Computed values

r2SCAN meta-GGA predicts that Nd2TiO2N2 (No. 64) has a formation enthalpy of -2.6 eV per atom.

r2SCAN meta-GGA gives La4Si3 (No. 15) a formation enthalpy of -0.6 eV per atom.

vdW-DF3-opt2 predicts that zirconium monochloride (No. 166) has an atomic volume of 22 A^3/atom. Experiment gives it a volume of 22.37 Å³/atom (diffraction).

r2SCAN meta-GGA gives TiP2OS6 (Fdd2) a magnetization M of 0.0 μB/atom.

a learned potential, Reuss's bound at 300 K, on a structure that the potential relaxed and DFT didn't gives YPdSn (No. 62) a bulk modulus in the Reuss approximation at room temperature computed with a machine-learned force field of 100.6 GPa.

r2SCAN meta-GGA gives Li9Y (No. 123) a D_calc of 1.14 g/cm³, a signed distance to the hull of all other phases (positive above) of 42 meV per atom, a cohesive energy E_c of 1.79 eV per atom and a DOS(E_F) of 0.51 per eV per atom.

r2SCAN meta-GGA gives LiOs2Be7Si2 (No. 156) a resistivity ρ at 300 K of 47 micro-ohm cm.

isotropic Eliashberg theory in PBEsol gives KIr2As2 (No. 139) an isotropic Eliashberg T_c of 0.0 K.